Computed values

Crystal  Symmetry  Case  expt.  Method  Volume [Å^3/atom]
niobium arsenide (NbAs)  No. 194  -  NbAs (I41md): volume 17.39 Å³/atom (diffraction)  DFT (PBE)  17.9
galena (PbS)  -  at 1.5 GPa  PbS (Fm-3m) at ambient pressure: volume 26.06 Å³/atom (250 K, diffraction)  DFT (PBEsol)  25.1
Rb₆Te₂Se  No. 71  -  -  DFT (PBEsol)  47.3
gallium phosphide (GaP)  -  at 1.5 GPa  GaP (F-43m) at ambient pressure: volume 20.24 Å³/atom (diffraction)  MS2  20.4
zinc-blende ZnO  -  biaxially strained by +0.75% in the (001) plane  unstrained ZnO (P63mc): volume 11.90 Å³/atom (298 K, diffraction)  optB88-vdW  12.2
tetragonal TlInSe₂  No. 140  -  volume 27.90 Å³/atom (diffraction)  PET-OMAD-S (machine-learned potential)  27.1
TiWC  R3m  -  -  DFT (PBEsol)  12.4
CrW  Pm-3m  -  -  DFT (r2SCAN)  13.6
rock-salt NaCl  Fm-3m  at 8 GPa  NaCl (Fm-3m) at ambient pressure: volume 22.43 Å³/atom (298 K, diffraction)  DFT (PBEsol)  18.1
face-centered cubic Li  -  -  volume 21.35 Å³/atom (diffraction)  r²SCAN+rVV10  20.4
intermetallic W₂Ta  No. 139  -  -  PET-MAD-S 1.6 (machine-learned potential)  16.5
tantalum vanadium nitride (TaVN₂)  No. 25  -  -  DFT (r2SCAN)  9.7
AlBN₂  No. 115  -  -  PBE+D4  8.0
fcc Ru  -  -  Ru (P63/mmc): volume 13.57 Å³/atom (diffraction)  DFT (PBE)  13.9
fluorite-type AuGa₂  -  -  volume 18.57 Å³/atom (diffraction)  DFT (PBEsol)  18.8
rock-salt ScS  Fm-3m  -  volume 17.23 Å³/atom (diffraction)  DFT (PBEsol)  17.1
NaSbF₆  No. 225  -  volume 17.13 Å³/atom (diffraction)  DFT (PBE)  19.9
wurtzite ZnS  P63mc  -2% biaxial strain in the (0001) plane  unstrained ZnS (P63mc): volume 19.81 Å³/atom (diffraction)  DFT (r2SCAN)  19.0
Pt  -  biaxially strained by +1.5% in the (001) plane  unstrained Pt (Fm-3m): volume 15.08 Å³/atom (diffraction)  DFT (r2SCAN)  15.4
BeZnS2  P-4m2  +0.5% uniaxial strain along [100]  -  DFT (PBEsol)  16.6
GaAlPSb  No. 25  -2.4% uniaxial deformation along [010]  -  DFT (PBEsol)  24.0
1T-SnS₂  -  biaxially strained by +1.5% in the (0001) plane  -  DFT-LDA  22.1
MgAl₂O₄ spinel  -  -  volume 9.42 Å³/atom (diffraction)  DFT (PBEsol)  9.5
NbCu  P63/mmc  -  -  PET-OMAD-S (machine-learned potential)  16.1